With HSE06@PBE, we obtain for a sheet of LiGaCl$_{4}$ (lithium tetrachlorogallate) (C2/m, monoclinic) (1-layer-thick film) a calculated E$_{g}$^dir of 4.651 eV.
Calculations on Cu substituting for Ir in fcc Ir (Fm-3m) (1 in 27) with PET-OMat-S (machine-learned potential) yield a substitution energy E$_{sub}$ of 0.6 eV.
Calculations on HfSiSn$_{2}$O$_{8}$ (Immm, orthorhombic) with SevenNet-0 (machine-learned potential) yield a bulk modulus K of 194 GPa.
Calculations on the CrB-type strontium monosilicide (001) surface (Cmcm, orthorhombic) (film thickness 8.1 Å) with r2SCAN+rVV10 yield an electronic density of states near the Fermi level (within about 0.2 eV) of 0.613 states/eV per atom.
Calculations on a neutral Y vacancy ($\mathrm{V_{Y}}$) in YNi$_{2}$B$_{2}$C (yttrium nickel borocarbide) (I4/mmm, tetragonal) (30-atom supercell, referenced to the pure elements) with PET-OMat-S (machine-learned potential) yield a formation enthalpy of 4.5 eV.
Calculations on a sheet of HfTe$_{2}$ (hafnium ditelluride) (P-3m1, trigonal) (layer count 2) with LDA yield an electronic density of states near the Fermi level (within about 0.2 eV) of 0.289 states/eV per atom.
With PBE, we obtain for a (001) film of CoFe (thickness ≈ 8 Å, indexed as {110} in the underlying cubic cell) a magnetization M of 2.2 Bohr magnetons per atom.
Calculations on a sheet of Pt2SSe2Te (P3m1) (1 layer) with vdW-DF-cx (remark: doubtful: the gap is so narrow that the bands may be crossed or inverted) yield a calculated band gap of 0.1 eV.
Calculations on the ordered Ba$_{0.5}$Sr$_{0.5}$O (11-20) surface (R-3m, rhombohedral) (film thickness 9.6 Å) with HSE06@PBE yield a CBM depth below vacuum of 1.2 eV.
With PBE+D3(BJ), we obtain for ordered WS$_{0.75}$Se$_{1.25}$ (P3m1, trigonal) a cell parameter a of 3.231 angstrom and a c of 25.10 angstrom.
With PBEsol, we obtain for CdInAlO$_{4}$ (R3m, rhombohedral) a mean atomic volume of 12 Å^3/atom.
With PBEsol, we obtain for P substituting for Se in a sheet of ZrSe2 (7.14% P) a workfunction of 6.0 eV.
Calculations on orthorhombic ruthenium diboride with r2SCAN yield a mean atomic volume of 9 Å^3/atom. Experiment gives RuB2 (Pmmn) a volume of 8.97 Å³/atom (diffraction).
Calculations on a sheet of r-boron nitride (1-layer-thick film) with PBE0@PBE yield a calculated band gap of 6.3 eV. When BN (R3m) is measured, the optical gap is 6.15 eV (film, 1 layer, 4 K, deep-UV reflectance contrast).
With rSCAN, we obtain for Br on the Se site ($\mathrm{Br_{Se}}$) in WMoS$_{3}$Se (R3m, rhombohedral) (at a (0001) biaxial strain of -1.5% (ordered structure's axes), site fraction 1/4) (remark: doubtful: it includes the strain energy of another functional's geometry) a substitution energy E$_{sub}$ of 1.4 eV.
With PET-MAD-S 1.6+D3(BJ) (machine-learned potential), we obtain for the Ga$_{2}$AlAsSb$_{2}$ (010) surface (Imm2, orthorhombic) (film thickness 8.6 Å) a surface energy of 0.7 J/m^2.
With PBEsol, we obtain for V2InB2 (Cmmm) a cell parameter a of 3.011 angstrom, a cell parameter along the b axis of 12.14 angstrom, a c of 3.084 angstrom, a crystallographic density D$_{x}$ of 7.020 g/cm3, an avg. NN distance r$_{NN}$ of 2.089 angstrom and a mean bond length at the V site for 6-fold coordination of 2.237 angstrom.
Calculations on Mn3VIn2B4 (Cm) with PBE (remark: doubtful) yield a ΔE$_{mix}$ vs. Cmmm Mn$_{2}$InB$_{2}$ and Cmmm V$_{2}$InB$_{2}$ of 5.499 meV per atom.
Calculations on the Cd$_{2}$Hg$_{2}$SeTe$_{3}$ (11-20) surface (P3m1, trigonal) (film thickness 4.5 Å) with AM05 (remark: doubtful: it includes the strain energy of another functional's geometry) yield a surface energy of 0.2 J/m^2.
Calculations on a neutral Ge vacancy ($\mathrm{V_{Ge}}$) (site 3 of 4) in ordered Si$_{0.375}$Ge$_{0.625}$ (Pmm2, orthorhombic) (biaxially strained by +0.75% in the (100) plane ({110} in cubic notation), cell of 32 atoms) with GFN1-xTB (tight binding) yield a calculated energy gap between occupied and unoccupied states of 0.000 eV.
With PBEsol, we obtain for S on the Se site ($\mathrm{S_{Se}}$) in a sheet of HfSeTe (1 out of 12) a cell parameter a of 3.790 angstrom, a vertical distance between the top and bottom atoms of 3.366 angstrom, a mean distance between the dopant and its 3 nearest neighbours of 2.511 angstrom and a per-atom area change ΔA/A$_{0}$ of -0.271 %.
Calculations on the Ga$_{3}$Al$_{2}$As$_{4}$Sb (010) surface (Imm2, orthorhombic) (film thickness 8.3 Å) with r2SCAN yield an E$_{vac}$ − E$_{VBM}$ of 5.1 eV.
With PBE, we obtain for the AgSe (010) surface (C2/c, monoclinic) (film thickness 8.2 Å) a calculated band gap of 0.0 eV.
Calculations on a neutral interstitial H atom ($\mathrm{H_{i}}$) in cubic spinel cadmium indate (28-atom supercell, referenced to the pure elements) with r2SCAN (remark: doubtful: it includes the strain energy of another functional's geometry) yield a formation enthalpy of 0.7 eV.